Calculated properties

[optB88-vdW] Pb2SSe in R-3m: calculated direct gap E_g,dir = 0.592 eV; vs experiment: PbS0.5Se0.5 (alloy, Fm-3m): band gap = 0.33 eV (300 K)
[r²SCAN] Rb2NaLuF6 in I4/m: average electron effective mass = 0.50 mₑ